Simulation summary

With DFT-r2SCAN, we obtain for a neutral silicon monovacancy (site 2 of 5) in monoclinic ordered Ge₀.₅Si₂.₅N₄ (Pm, no. 6) (supercell of 28 atoms) a calculated widest gap near the Fermi level of 2.985 eV and a calculated gap between filled and empty levels of 0.000 eV. Calculations on monoclinic SnGeSiN₄ (P2₁/m, no. 11) with DFT (LDA) yield a calculated widest gap near the Fermi level of 1.917 eV and a calculated gap between filled and empty levels of 1.917 eV. Calculations on hexagonal ZnTe (P6₃mc, no. 186) with PBE0 yield a calculated widest gap near the Fermi level of 2.994 eV and a calculated gap between filled and empty levels of 2.994 eV. In the lab, ZnTe (F-43m) shows a band gap of 2.26 eV (bulk). With DFT (LDA), we obtain for 2H-WS₂ (P6₃/mmc, no. 194) a calculated widest gap near the Fermi level of 0.915 eV and a calculated gap between filled and empty levels of 0.915 eV. Experiment gives it a band gap of 1.4 eV (layered van der Waals crystal, 300 K, ionic liquid-gated ambipolar transistor transfer curves). Calculations on orthorhombic TiSi₂O₆ (C222, no. 21) with PBE0+D3(BJ)-ATM yield a calculated widest gap near the Fermi level of 6.830 eV and a calculated gap between filled and empty levels of 6.830 eV. With DFT (LDA), we obtain for a neutral Na-on-W antisite in Na2WO4 (Fd-3m) (56-atom cell) a calculated widest gap near the Fermi level of 4.079 eV and a calculated gap between filled and empty levels of 0.000 eV. With PBE0@PBE, we obtain for orthorhombic HfSiO₄ (Cmmm, no. 65) a calculated widest gap near the Fermi level of 4.359 eV and a calculated gap between filled and empty levels of 4.359 eV. In experiments on HfSiO4 (amorphous), the band gap is 6.0 eV. Calculations on a neutral sulfur-on-selenium antisite defect in trigonal Zn₃SSeTe (P3m1, no. 156) (supercell of 24 atoms) with HSE06@PBE yield a calculated widest gap near the Fermi level of 1.206 eV and a calculated gap between filled and empty levels of 1.206 eV. With PBE0, we obtain for a neutral antimony monovacancy in rhombohedral BiSbSe₃ (R3m, no. 160) (supercell of 35 atoms) (remark: doubtful) a calculated widest gap near the Fermi level of 0.895 eV and a net spin moment of the cell of 1 μB. Calculations on trigonal GaAl₂As₃ (P3m1, no. 156) with PBE0@PBE yield a calculated widest gap near the Fermi level of 2.307 eV and a calculated gap between filled and empty levels of 2.307 eV. Calculations on germanium at the phosphorus position in rhombohedral InAlPAs (R3m, no. 160) (1 in every 7, with +3% equibiaxial strain parallel to (0001) in the ordered crystal's frame) with DFT-PBE yield a calculated widest gap near the Fermi level of 0.961 eV and a calculated gap between filled and empty levels of 0.000 eV. With HSE06@PBE, we obtain for a neutral tellurium monovacancy in cubic ordered Cd₀.₇₅Zn₀.₂₅Te (P-43m, no. 215) (supercell of 32 atoms) a calculated widest gap near the Fermi level of 1.896 eV and a calculated gap between filled and empty levels of 1.896 eV. Calculations on a neutral selenium monovacancy (site 2 of 2) in monoclinic Bi₃SbSe₂Te₄ (Cm, no. 8) (supercell of 30 atoms) with PBE+D3(BJ) yield a calculated widest gap near the Fermi level of 0.267 eV and a calculated gap between filled and empty levels of 0.267 eV. Calculations on a neutral oxygen monovacancy (site 2 of 3) in triclinic MgTiO₃ (P-1, no. 2) (supercell of 30 atoms) with DFT-PBEsol (remark: doubtful: it relaxed to a cell whose proportions differ from the given one's by over 8%) yield a calculated widest gap near the Fermi level of 2.811 eV and a calculated gap between filled and empty levels of 0.739 eV. Experiment gives undoped MgTiO3 (R-3) a band gap of 3.7 eV (298 K). With PBE+D3, we obtain for trigonal InGa₅Al₂Se₈ (P3m1, no. 156) a calculated widest gap near the Fermi level of 0.947 eV and a calculated gap between filled and empty levels of 0.947 eV. With DFT-PBE, we obtain for T2-MgAl₂C₂ a calculated widest gap near the Fermi level of 1.724 eV and a calculated gap between filled and empty levels of 1.724 eV. Calculations on anatase TiO2 (I41/amd) with MS2 yield a calculated widest gap near the Fermi level of 2.531 eV and a calculated gap between filled and empty levels of 2.531 eV. In experiments on TiO2 (I41/amd), the band gap is 3.2 eV (anatase, bulk). With HSE06@PBE, we obtain for KNbO3 (Amm2) a calculated widest gap near the Fermi level of 3.945 eV and a calculated gap between filled and empty levels of 3.945 eV. Calculations on rhombohedral LaYAl₂O₆ (R32, no. 155) with HSE06+D3(BJ)-ATM yield a calculated widest gap near the Fermi level of 6.248 eV and a calculated gap between filled and empty levels of 6.248 eV. With DFT-HSE06, we obtain for PbF2 (Fm-3m) a calculated widest gap near the Fermi level of 5.787 eV and a calculated gap between filled and empty levels of 5.787 eV. As measured, it has a band gap of 5.84 eV (298 K, reflectance). With HSE06@PBE, we obtain for Si substituting for Ca in CaF2 (Fm-3m) (1 in 8) a calculated widest gap near the Fermi level of 5.882 eV and a calculated gap between filled and empty levels of 5.882 eV. Experiment gives undoped CaF2 (Fm-3m) an optical gap of 11.11 eV (single crystal, synchrotron normal-incidence reflectance). Calculations on aluminum at the zinc position (site 2 of 3) in monoclinic ordered Mg₀.₂₅Zn₀.₇₅O (Pm, no. 6) (x_Al = 8.33%) with vdW-DF-cx yield a calculated widest gap near the Fermi level of 1.371 eV and a calculated gap between filled and empty levels of 0.000 eV. In experiments on Mg0.25Zn0.75O (alloy, wurtzite, P63mc), the band gap is 3.8 eV (film, 300 K, optical absorption). With PBEsol+D3(BJ), we obtain for SnSiO4 (C2221) a calculated widest gap near the Fermi level of 3.004 eV and a calculated gap between filled and empty levels of 3.004 eV. With PBE0@PBE, we obtain for a neutral selenium-on-sulfur antisite defect (site 5 of 7) in monoclinic ordered WS₁.₇₅Se₀.₂₅ (Pm, no. 6) (supercell of 24 atoms) a calculated widest gap near the Fermi level of 1.994 eV and a calculated gap between filled and empty levels of 1.994 eV.